Within r²SCAN, tetragonal SrCu₂O₄ (space group I4₁/a) (remark: without LO-TO splitting) is found to have an ω_max(Γ) of 678 cm⁻¹.
tetragonal FrGaO₂ (space group I4̄2d) was studied in GGA-PBEsol (remark: without LO-TO splitting), where its ω_max(Γ) equals 784 cm⁻¹.
Within r²SCAN+D3(BJ), monoclinic BiSbSTe₂ (space group Cm) (-2% uniaxial strain along [010]) (remark: without LO-TO splitting) is found to have an ω_max(Γ) of 227 cm⁻¹.
Within GGA-PBEsol, tetragonal TiPd₂Zn (space group P4/mmm) (remark: without LO-TO splitting) is found to have an ω_max(Γ) of 269 cm⁻¹.
Within r²SCAN+D3(BJ)-ATM, hexagonal KAlO₂ (potassium aluminate) (space group P6₃/mmc) (remark: without LO-TO splitting) is found to have an ω_max(Γ) of 795 cm⁻¹.
Within HSE, hcp iron (space group P6₃/mmc) (-0.75% biaxial strain in the (11-20) plane) (remark: without LO-TO splitting) is found to have an ω_max(Γ) of 357 cm⁻¹.
orthorhombic ordered In₀.₂Al₀.₈As₀.₈Sb₀.₂ (space group Imm2) was studied in GGA-PBEsol (remark: without LO-TO splitting), where its ω_max(Γ) equals 364 cm⁻¹.
hexagonal VAuAl (space group P6₃/mmc) was studied in r²SCAN (remark: not the ground state; without LO-TO splitting), where its ω_max(Γ) equals 313 cm⁻¹.
HfZrTa2Ge2 (space group I4mm) was studied in PET-OMAD-S (machine-learned potential) (remark: without LO-TO splitting), where its ω_max(Γ) equals 236 cm⁻¹.
Within SevenNet-l3i5 (machine-learned potential), orthorhombic K₃Ta₂NbO₉ (space group Cmmm) (remark: without LO-TO splitting) is found to have an ω_max(Γ) of 815 cm⁻¹.
orthorhombic ordered Mg₀.₂₅Cd₀.₅Zn₀.₂₅Se (space group Amm2) was studied in GGA-PBEsol (remark: without LO-TO splitting), where its ω_max(Γ) equals 293 cm⁻¹.
CdInAlTe4 (space group I-4) was studied in r²SCAN (remark: without LO-TO splitting), where its ω_max(Γ) equals 312 cm⁻¹.
orthorhombic BaPdAgSnGe (space group Imm2) was studied in HSE (remark: without LO-TO splitting), where its ω_max(Γ) equals 183 cm⁻¹.
Within SevenNet-0 (machine-learned potential), rhombohedral BaIrBr₆ (space group R3̄m) (remark: doubtful: it relaxed to a cell whose proportions differ from the given one's by over 8%; without LO-TO splitting) is found to have an ω_max(Γ) of 188 cm⁻¹.
orthorhombic LaScInN₃ (space group Imm2) was studied in PET-OMat-S+D3(BJ) (machine-learned potential) (remark: doubtful: it relaxed to a cell whose proportions differ from the given one's by over 8%; without LO-TO splitting), where its ω_max(Γ) equals 499 cm⁻¹.
In experiments on unstrained NbAs (body-centred tetragonal, non-centrosymmetric (C4v), I41md), the highest zone-centre phonon is 275 cm⁻¹ (single crystal, 300 K, Raman spectroscopy). Within DFT-LDA, tetragonal NbAs (niobium arsenide) (space group I4₁md) (+5.4% shear strain between [100] and [001]) (remark: without LO-TO splitting) is found to have an ω_max(Γ) of 288 cm⁻¹.